DFT results

We ran DFT (PBEsol) on CsRbSrSe2O8 (R3m, #160) and found that its electron effective mass is 0.50 electron masses. When Lu2Sc2S3O4 (Amm2, #38) is calculated with DFT (PBEsol), the longitudinal speed of sound in a polycrystal is 5.482 km/s, the transverse speed of sound in a polycrystal is 2.950 km/s and the elastic Debye temperature is 400.9 K. We ran r²SCAN+D3(BJ)-ATM on BeO2 (Pa-3, #205) (under biaxial strain of +2% in the (001) plane) and found that its lowest optical phonon at the zone centre (negative if imaginary) is 241.0 cm⁻¹, its mean electronic relative permittivity is 3.514 and its long-wavelength refractive index (mean over directions) is 1.875. We ran DFT (r2SCAN) on Mg4SnSSe4 (R3m) and found that its hole mass (harmonic mean over directions) is 0.710 m_e. We ran DFT (PBEsol) on Al4NP2As (Pmm2, #25) and found that its transverse speed of sound in a polycrystal is 4.040 km/s and its elastic Debye temperature is 513.3 K. When V3Mo3Al2C4 (P-3m1, #164) is calculated with DFT (r2SCAN), the calculated band gap is 0.00 eV. When Ti2VPd (P4_2/mmc, #131) is calculated with hybrid DFT (HSE06), the formation energy is -0.30 eV per atom. When MgZn3S2Te2 (Amm2, #38) is calculated with SCAN+rVV10, the formation energy is -0.79 eV per atom. We ran MACE-MPA-0 (machine-learned potential) on Ce2CuO4 (Cmce, #64) and found that its lowest optical phonon at the zone centre (negative if imaginary) is -123.1 cm⁻¹. We ran MACE-MPA-0 (machine-learned potential) on ZrCr2SiC4 (P3m1, #156) and found that its bulk modulus is 110 GPa. We ran MACE-MPA-0 (machine-learned potential) on InAlGaAs2Sb (Cm, #8) and found that its shear modulus (Hill average) is 23.34 GPa, its Young's modulus (Hill average) is 60.75 GPa, its highest zone-centre vibration of the computed cell is 330.7 cm⁻¹, its energy of mixing from InGa2As2Sb and InAl2As2Sb in the Cm structure is 5.270 meV/atom, its Poisson's ratio (Hill average) is 0.301 and its Vickers hardness (empirical estimate) is 3.525 GPa. We ran mBEEF on In2Al2P3As (R3m) (+2% uniaxial strain along [0001], other dimensions held) and found that its energy relative to the unstrained cell is 4.158 meV/atom and its uniaxial stress, positive in tension is 2.896 GPa. We ran HSEsol on GaAl4PSb4 (R3m, #160) (under biaxial strain of +1% in the (0001) plane) and found that its calculated smallest direct gap is 0.707 eV. When BaSbO3 (R-3) is calculated with hybrid DFT (HSE06), the calculated band gap is 1.65 eV. Measurements on BaSbO3 (breathing-distorted cubic perovskite, Fm-3m) find a smallest direct gap of 2.54 eV (powder, 300 K, diffuse reflectance spectroscopy). When MoCu2Al (P4mm, #99) is calculated with DFT (PBEsol), the phonon-limited resistivity at 300 K is 14.6 μΩ cm. We ran rev-vdW-DF2 on HfZrS4 (P-3m1) (+2.25% biaxial strain in the (0001) plane) and found that its volume is 23.1 Å³ per atom.